First-principles data

compound, symmetry, system, method, remark, result, expt.
cubic perovskite BaRuO3, Pm-3m, -, MS-B86bl, -, total magnetic moment per atom 0.41 Bohr magnetons per atom, saturation moment per atom 0.16 μB (3C cubic perovskite)
Co2 Mn1 Ni4 Pt1, P4/mmm, -, OFR2, -, total magnetic moment per atom 1.20 Bohr magnetons per atom, -
InAl4As4Sb, I-4m2, -, LDA, -, theoretical band-gap energy 0.86 eV, -
Nb2Re2S5Te3, P3m1, +1% biaxial strain in the (0001) plane, LDA, -, density of states within about 0.4 eV of the Fermi energy 0.748 states/eV per atom, -
Al2 Cu1 Ni3, P3m1, -, PBEsol, -, density of states within about 0.2 eV of the Fermi energy 0.715 states/eV per atom; polycrystalline shear modulus in the Voigt-Reuss-Hill approximation 61.37 GPa; Young's modulus (Voigt–Reuss–Hill average) 163.7 GPa; single-crystal elastic constant C11 248.6 GPa; single-crystal elastic constant C12 117.5 GPa; single-crystal elastic constant C13 103.7 GPa, -
Co5 Cu1, Cmmm, -, PBEsol+SOC, -, total magnetic moment per atom 1.37 Bohr magnetons per atom, -
Co1 Ti2, I4/mmm, "uniaxial [110] strain of +2.4%, laterally clamped", r²SCAN-L, -, total magnetic moment per atom 0.15 Bohr magnetons per atom, -
ZrRuCoGe, F-43m, -, LDA, -, total magnetic moment per atom 0.19 Bohr magnetons per atom, -
C5H4N2O3S2, P-1, pressurized to 1 GPa, rVV10, -, average volume per atom 10.4 Å³/atom, "C5H4N2O3S2 (P-1) at ambient pressure: volume 11.38 Å³/atom (293 K, diffraction)"
As3 Ge4 In4 S4 Sb1, R3m, -, LDA, doubtful: it includes the strain energy of another functional's geometry, heat of formation -0.23 eV per atom, -
La3Co2O7, Cmcm, -, PBE+U, -, unit-cell parameter a 20.67 Å; unit cell dimension b 5.627 Å; c lattice constant 5.398 Å, -
Fe2 Mn1, Fmmm, -, MEAM (force field), -, softest optical mode frequency at q = 0 (negative if unstable) 102.2 1/cm, -
TiSn2S6, R-3, -, r²SCAN+D3(BJ), -, heat of formation -0.84 eV per atom, -
Cs1 La1 Li1 O6 Ru1, F-43m, -, revTPSS, -, density of states within about 0.2 eV of the Fermi energy 0.518 states/eV per atom, -
Ag1 C2 N2 Na1, R-3m, -, RS-DDH, -, energy at which optical absorption first reaches 10 per micrometre 5.101 eV; reflectance at 589 nm 6.775 %; refractive index n (λ = 589 nm) 1.704; extinction coefficient at 589 nm 0.000; refractive index n (λ = 193 nm) 1.484; extinction coefficient at 193 nm 0.254, -
Al2 Ba1 F10 Sr1, C2, lattice fixed to that of BaSrGa2F10, LDA, doubtful, hole effective mass (harmonic mean over directions) 6.872 mₑ, -
CaLuCuS3, Cmcm, -, PBEsol, -, heat of formation -1.68 eV per atom, -
Cs2PbO2, P-1, -, MACE-MPA-0 (machine-learned potential), -, average volume per atom 30.3 Å³/atom, -
Fe5 Ga3, Cmmm, -, PBEsol, -, average volume per atom 11.5 Å³/atom, -
Rh1 Sn2, I4/mcm, -2% (110) biaxial strain, r2SCAN, -, unit-cell parameter a 6.423 Å; c lattice constant 5.613 Å; theoretical density 9.767 g/cm³; average distance from each atom to its closest neighbor 2.779 Å; shortest Sn–neighbor distance in the first coordination shell 2.762 Å; distance from Sn to its farthest first-shell neighbor 3.492 Å, "unstrained Rh1 Sn2 (C16, I4/mcm): a = 6.41, c = 5.656 Å (phase stable above 500 C); unstrained Rh1 Sn2 (CoGe2 type): density 9.39 g/cm³ (low-temperature form)"
Ga2ZnN, Cmcm, -, BEEF-vdW, -, density of states within about 0.2 eV of the Fermi energy 0.213 states/eV per atom, -
Al3 C1 Nb5, P63/mcm, -, PBEsol, -, density of states within about 0.4 eV of the Fermi energy 0.558 states/eV per atom, -
Ag1 Al4 Co3, P4/mmm, -, LDA (VWN), -, density of states within about 0.2 eV of the Fermi energy 0.490 states/eV per atom, -
Ga1 O4 V1, P2/c, -, r2SCAN, -, energy at which optical absorption first reaches 10 per micrometre 2.397 eV; reflectance at 589 nm 28.68 %; refractive index n (λ = 589 nm) 3.301; extinction coefficient at 589 nm 0.130; refractive index n (λ = 193 nm) 2.137; extinction coefficient at 193 nm 1.263, -
Ga3 Pt1 Y4, Imm2, pressurized to 2 GPa, HSE06, -, density of states within about 0.2 eV of the Fermi energy 0.445 states/eV per atom, -
Cl6 Na3 Y1, R-3, -, DD-RSH-CAM, -, theoretical band-gap energy 8.99 eV, -
C6H6INO, P21, -, rVV10, -, hole effective mass (harmonic mean over directions) 1.570 mₑ, -
As2 S1 Se2, R-3m, -, HSE06+D3, -, average volume per atom 21.9 Å³/atom, -
Mn4N, Pm-3m, -0.8% uniaxial strain along [111], MACE-MPA-0 (machine-learned potential), -, strain-induced change in total energy 0.493 meV per atom; stress along the uniaxial loading direction (positive for tension) -1.896 GPa, -
As2 H4 Yb1, I41/amd, -, r2SCAN, 4f levels left out, hole effective mass (harmonic mean over directions) 0.595 mₑ, -
Re7 V1, P4/mmm, -, r2SCAN, -, heat of formation 0.06 eV per atom, -
C10H2CuF12O4, P-1, -, optB86b-vdW, -, theoretical band-gap energy 0.95 eV, -